Within DFT-HSE06, Mo5Ge3 (space group I4/mcm) (+2.25% shear strain between [100] and [001]) is found to have a computed band gap of 0.00 eV. Experiment gives unstrained Mo5Ge3 (I4/mcm) a band gap of 0 eV (metallic, no gap). Within rev-vdW-DF2, TaTe2 (space group Fmm2) is found to have a computed band gap of 0.00 eV. Experimentally, TaTe2 (C2/m) has a band gap of 0 eV (metallic, no gap). Within GW (G₀W₀@r2SCAN), Ba3SSe2 (space group P-3m1) (+2% biaxial strain in the (11-20) plane) is found to have a computed band gap of 3.41 eV. Within WC, InN (space group P-6m2) is found to have a computed band gap of 0.00 eV. As measured, InN (phase not stated) has a band gap of 0.7 eV (typical value). MoTa5 (space group Cmmm) (at 12 GPa) was studied in DFT-PBEsol, where its computed band gap equals 0.00 eV. Al2Ba2O5 (space group P4/mmm) (on the lattice of Ba2Sc2O5) was studied in DD-PBE0, where its computed band gap equals 2.79 eV. Within PBEsol+DMFT, Ga4Ir2Mn (space group R-3m) is found to have a computed band gap of 0.00 eV. N2NbTi (space group P4/mmm) (+1.6% biaxial strain in the (001) plane, other dimensions held) was studied in DFT-HSE06, where its computed band gap equals 0.00 eV.